First-principles data

Formula; Space group; System; Theory; Volume [Å³ per atom]; experimental value
SrC₂O₂N₂; R3c; -; DFT-HSE06; 12; volume = 12.28 Å³/atom (diffraction)
YAgPd₆O₈; Pm3̄; -; DFT-r2SCAN; 12; -
Zn₉O₈(OH)F; P1; -; HSE06+D3; 11; -
GaZrSe₃; P3̄m1; -; r2SCAN+rVV10; 25; -
PbLu₁₅Ti₁₆O₅₆; Cm; -; DFT-r2SCAN; 12; -
NdCu4P2; Pnnm; -; DFT (LDA); 14; volume = 15.01 Å³/atom (diffraction)
LiLa2LuSi2O8F2; P21; -; DFT-r2SCAN; 13; -
CsY₆Ni₃Si₃Cl₆; P6̄2m; -; r2SCAN+rVV10; 26; -
MgCd₁₁Zn₁₁BeO₂₄; P1; -; B3LYP; 14; -
Sr₂AlVO₆; Fm3̄m; -; DFT-r2SCAN; 11; -
Zr₁₉N₂₀; I4/m; -; DFT-r2SCAN; 12; -
Ag₈CdAl₆TcF₃₂; P1̄; -; DFT-r2SCAN; 12; -
Ba₃Sr₃RhSb₂; P6̄2m; -; DFT-r2SCAN; 38; -
KAg3Zn2Cl8; Pmn21; -; DFT-r2SCAN; 26; -
Rb₃Sr₂NbO₆; C2/m; -; r2SCAN+rVV10; 17; -
CuTi15C6N10; Im-3m; no spin; DFT-r2SCAN; 10; -
CaCu₂O₃; Pmmn; -; r2SCAN+U; 12; -
Zn₅OS₄; P1; -; DFT-r2SCAN; 18; -
chalcopyrite BeSiAs₂; I4̄2d; -; DFT-r2SCAN; 19; -
TaNb2O6; Pbcn; -; DFT-r2SCAN; 12; -
Ga₂Al₄O₉; C2/m; -; DFT-r2SCAN; 10; -
BaSr₂Be₂O₃TeSe; R3; -; DFT-HSE06; 23; -
Y₂Be₃Si₅; P3̄m1; -; DFT-r2SCAN; 17; -
YCr₇Sn₈TaAs₇O₄₈; Cmm2; -; r2SCAN+U; 11; -